First-principles data

| Compound | Symmetry | Functional | log10 solubility (mol/kg) at pH 13 and 1 V |
|---|---|---|---|
| CaTiSiO₅ | #15 | a Pourbaix diagram (r²SCAN, with tabulated energies of ions and oxides) | -4.1 |
| zircon (ZrSiO₄) | - | a Pourbaix diagram (r²SCAN, with tabulated energies of ions and oxides) | -4.8 |